DFT results

r2SCAN+rVV10 gives S incorporated on the P sublattice (site 1 of 3) in Co12P7Y2 (P-6) (site fraction 1/14) (remark: doubtful: the cells may differ in a second way, such as a distortion that only some of them made, so their differences needn't come from the stated change) an average DOS within approximately ±0.4 eV of the Fermi level of 0.471 states/eV per atom, a spin polarization near the Fermi level of 18.85 %, a total magnetization of the cell of 13.1 Bohr magnetons and a maximum atom-resolved spin moment of 1.301 Bohr magnetons. DFT-PBEsol predicts that CoNi2Si5W (P3m1) has a volume of 13.3 Å³ per atom. DFT-PBEsol predicts that scheelite-type IO4Rb has a volume of 19.2 Å³ per atom. In the lab, IO4Rb (I41/a) shows a volume of 19.04 Å³/atom (diffraction). DFT-HSE06 predicts that the (001) GeHfTa surface (P4/nmm) (22.2 Å slab) has a calculated energy band gap of 0.00 eV. r2SCAN-L gives a neutral Au-on-In antisite (site 1 of 3) in Au4In3SbSn2 (P3m1) (30-atom host supercell, chemical potentials taken from the elemental phases) (remark: doubtful: it includes the strain energy of another functional's geometry) an E_form of 0.40 eV. HSE12s predicts that the (100) AlAuCaMg surface (C2/m) (10.3 Å slab) (remark: doubtful: it includes the strain energy of another functional's geometry) has a surface energy γ of 0.69 J/m². DFT-HSE06 gives the (0001) Ag2Pt7 surface (P-31m) (20.7 Å slab) an average DOS within approximately ±0.2 eV of the Fermi level of 0.729 states/eV per atom. DFT (LDA) gives the (010) surface of PtGeTe (Pca21) (12.6 Å film) a work function φ of 5.23 eV.